[DFT-PBE] NbSiC2 (space group R3m), neutral Nb-on-Si antisite, 28-atom cell, from the pure elements: E_f = -0.12 eV
[DFT-PBEsol] FeSi-type PtAl (001), 9.7 Å thick film: E_surf = 1.66 J m⁻²
[HSE06@PBE] rock-salt CsCl (space group Fm-3m), (001) surface, 13.8 Å film: ionization energy = 6.79 eV [measured: CsCl (Pm-3m): ionisation energy = 7.71 eV (photoelectric threshold)]
[DFT (LDA)] L10 CoPt (space group P4/mmm), neutral Pt vacancy, 32-atom cell, Co-rich (remark: doubtful: it includes the strain energy of another functional's geometry): E_f = 2.49 eV
[MACE-MPA-0 (machine-learned potential)] RbLuSe2 (space group R-3m), neutral selenium vacancy, pure-element reservoirs, 28-atom supercell: E_f = 3.98 eV
[PET-OMat-S (machine-learned potential)] In (001) (space group Fm-3m), 12.0 Å thick film: E_surf = 0.30 J m⁻² [measured: In (I4/mmm): mean surface energy = 0.63 J/m² (generally measured just below melting point)]
[DFT-PBEsol] InGa3O6 (space group R3): lattice parameter a = 5.129 Å, cell parameter along the c axis = 13.68 Å
[DFT-PBEsol] ordered In0.5Al0.5N (space group P3m1), neutral lithium at an interstitial site, pure-element reservoirs, 36-atom supercell: E_f = 1.00 eV
[SevenNet-0 (machine-learned potential)] chalcopyrite AgInSe2 (space group I-42d), neutral Ag-on-Se antisite, 32-atom cell, from the pure elements: E_f = 2.08 eV
[WC] Ge2BiSbTe5 (010) (space group Cm), 6.1 Å thick film (remark: doubtful: it includes the strain energy of another functional's geometry): E_surf = 0.20 J m⁻²
[DFT-PBEsol] RuCoSi2 (001) (space group P2_1), 9.1 Å thick film: calculated electronic band gap = 0.00 eV
[r2SCAN+D3(BJ)-ATM] HfTaNbC3 (110) (space group I4mm), 9.0 Å thick film: E_surf = 1.80 J m⁻²
[DFT-PBEsol] VW (010) (space group Cmmm), 8.8 Å thick film: E_surf = 3.16 J m⁻²
[LDA (VWN)] Pt2S2SeTe (space group P3m1), gallium at the platinum position (next to 3 S and 3 Te), 25% Ga-doped (remark: doubtful: the average over energy may be far from the value at the Fermi level itself, and can even change the other way): DOS near E_F (about ±0.4 eV) = 0.271 states/eV per atom
[DFT-PBEsol] GaAlO3 (space group R32), neutral oxygen vacancy (site 2 of 2), pure-element reservoirs, 40-atom supercell: E_f = 6.24 eV
[GLLB-SC] wurtzite SnC: calculated electronic band gap = 1.45 eV
[DFT-PBEsol] orthorhombic PtSi (010) (space group Pnma), 9.0 Å thick film: average distance from each atom to its closest neighbor = 2.379 Å, slab thickness d between the centres of the outermost atoms = 7.187 Å, minimum nearest-neighbour distance = 2.336 Å
[DFT-PBEsol] ilmenite ZnSnO3 (0001), 14.0 Å thick film: calculated electronic band gap = 1.88 eV [measured: bulk ZnSnO3 (R-3): optical gap = 3.7 eV (at an unstated temperature, by optical absorption)]
[DFT-PBEsol] InAl2As2Sb (010) (space group Imm2), 4.2 Å thick film: ionization energy = 4.76 eV
[DFT-PBEsol] GaAl2P3 (11-20) (space group P3m1), 7.7 Å thick film: electron affinity χ = 4.40 eV
[DFT-PBEsol] In4GaAs4Sb (space group R3m): calculated electronic band gap = 0.00 eV
[DFT-PBEsol] CdMgSSe (space group R3m): lattice parameter a = 4.153 Å, cell parameter along the c axis = 20.36 Å, D_calc = 4.059 g/cm³, average distance from each atom to its closest neighbor = 2.520 Å, minimum nearest-neighbour distance = 2.490 Å
[DFT (r2SCAN)] Sc6YGaN8 (space group P-1): formation energy from the elements = -1.87 eV atom⁻¹
[DFT (LDA)] hcp Fe (0001), 3.8 Å thick film (remark: doubtful): E_surf = 3.51 J m⁻² [measured: Fe (Im-3m): mean surface energy = 2.17 J/m²]